RhAs3 (Im-3) | DFT-r2SCAN | V/N 19.2 Å³/atom [experimental value: volume 18.86 Å³/atom (diffraction)]
Cu2Ca2Te3 (P-1), spin-restricted | DFT-r2SCAN | V/N 27.1 Å³/atom
Al2Mn5Si3 (P4/mmm) | DFT-r2SCAN | density 4.90 g/cm^3 | signed distance to the hull of all other phases (positive above) 247 meV/atom | cohesive energy Ec 3.83 eV atom⁻¹ | density of states at the Fermi energy 0.50 per eV per atom
Au5Ti3Sr (P2_1/m) | DFT-r2SCAN | maximum local magnetic moment 0.94 μB | μ_0M_s 0.00 T | modulus of the electron spin polarization P(EF) 0.00 % | energetic preference for ferromagnetism over the lowest-lying alternative ordering -9 meV per magnetic atom
MnY2BaHPO2F2 (R3m) | DFT-r2SCAN | total magnetic moment per atom 0.00 Bohr magnetons per atom
BeMg4Li2Se6 (I-4), (1 0 1) slab | DFT-r2SCAN | E_surf 0.31 J/m2
CsBH4 (F-43m) | DFT-r2SCAN | total magnetic moment per atom 0.00 Bohr magnetons per atom
Ni2Si3O6(CO3)2 (C2/m) | r²SCAN+U | maximal altermagnetic spin-splitting energy 0.27 eV | average AM spin splitting 0.060 eV | energy by which the lowest altermagnetic ordering is favored over its best non-AM competitor -0.1 meV per magnetic atom
HfTaCo2 (Fm-3m), double counting: fixed, bands: r2scan, kelvin: 600 | r²SCAN+DMFT at 600 K with a fixed double counting | relative DMFT spectral weight of the magnetic ions at the poorer gap edge (taken as 0 for no gap or a gap set by a wide band) 0.00 %
orthorhombic GeS | r²SCAN+rVV10 | total magnetic moment per atom 0.00 Bohr magnetons per atom
Ti2Ni3Bi3 (P3m1) | r²SCAN+rVV10 | formation energy from the elements -0.13 eV atom⁻¹
Sn2O3 (P2_1/c) | r²SCAN+rVV10 | V/N 14.9 Å³/atom
Rh2Ni2O5 (C2/c) | r²SCAN+U | computed Eg^dir 0.98 eV
BaP2 (P2_1/c) | the learned potential PET-MAD, at its own relaxed structure and not DFT's | MLIP-relaxed volume 27.01 Å³/atom | MLIP formation energy (MLIP-relaxed structures) -1.017 eV atom⁻¹ | ML-potential decomposition energy (negative if stable, all structures relaxed with the same potential) 2 meV/atom
BeCN2 (Cmc2_1) | r²SCAN+rVV10 | density 2.72 g/cm^3 | cohesive energy Ec 5.94 eV atom⁻¹
ScZn3AgSe5 (R3m) | r²SCAN+rVV10 | formation energy from the elements -1.00 eV atom⁻¹